Simulation summary

crystal & symmetry & case & theory & remark & result & experiment \\
\hline
orthorhombic InZnPO & No. 26 & - & GGA-PBEsol & - & density of states within about 0.2 eV of the Fermi energy 0.081 states/eV per atom & - \\
monoclinic ZnAuSr2 & No. 11 & - & r²SCAN & - & density of states within about 0.2 eV of the Fermi energy 0.691 states/eV per atom & - \\
cubic PtRhScLi & No. 216 & - & HSE & - & density of states within about 0.2 eV of the Fermi energy 0.248 states/eV per atom; Fermi velocity averaged over the Fermi surface 9.628 10⁵ m/s; G_VRH 47.84 GPa; Hill-averaged Young's modulus 127.9 GPa; stiffness matrix element C11 179.1 GPa; stiffness matrix element C12 107.0 GPa & - \\
orthorhombic Pt2Nb3Hf3 & No. 25 & uniaxial [010] strain of -1.5% & GGA-PBEsol & - & density of states within about 0.2 eV of the Fermi energy 0.639 states/eV per atom; ΔE vs. the undeformed cell 3.911 meV per atom; uniaxial stress (tension positive) -4.842 GPa & - \\
rhombohedral CuV3Hf2 & No. 166 & - & r²SCAN & - & D_calc 10.06 g/cc; average nearest-neighbor distance ⟨dNN⟩ 2.670 Å; a-axis lattice constant 5.017 Å; cell length c 13.02 Å; average distance from the Cu site to its 6 nearest neighbors 2.609 Å & - \\
tetragonal GaAlIr2Fe2Hf2 & No. 115 & - & r²SCAN & doubtful: two programs disagree under PBEsol & k (193 nm) 2.382 & - \\
hexagonal Ga2U & No. 191 & - & PBEsol+SOC & doubtful: the cell's symmetry or starting geometry may have kept it from a lower structure & density of states within about 0.2 eV of the Fermi energy 1.602 states/eV per atom; max. atomic spin moment ms 1.739 Bohr magnetons; magnitude of the largest atomic orbital magnetic moment 1.045 Bohr magnetons & ordered moment 3 μB (for U, give or take 0.2, by neutron diffraction, on a powder) \\
tetragonal Ga3AgFe2 & No. 123 & lattice fixed to that of Fe2AgAl3 & HSE & - & total magnetic moment per atom 0.75 μB/atom & - \\
tetragonal RuWV6 & No. 123 & - & SevenNet-0 (machine-learned potential) & - & stiffness matrix element C44 20.92 GPa; Voigt-Reuss-Hill Poisson ratio ν_VRH 0.439; vL (polycrystal) 5.483 km/s; vt (polycrystal) 1.806 km/s; Debye temperature from elastic constants 255.2 K & - \\
WMo3 & Fm-3m & at 5 GPa & optB88-vdW & - & G_VRH 130.3 GPa; Hill-averaged Young's modulus 340.3 GPa; stiffness matrix element C11 505.6 GPa; stiffness matrix element C12 183.9 GPa; stiffness matrix element C44 113.2 GPa; Voigt-Reuss-Hill Poisson ratio ν_VRH 0.305 & - \\
zinc metasilicate ilmenite & - & - & HSE & - & computed smallest valence-to-conduction band gap at the same k-point 6.139 eV; direction-averaged hole mass mh (harmonic mean) 1.894 m0 & - \\
ZrGeO4 & Cmmm & - & DFT-LDA & - & conduction-band effective mass 0.36 m0 & - \\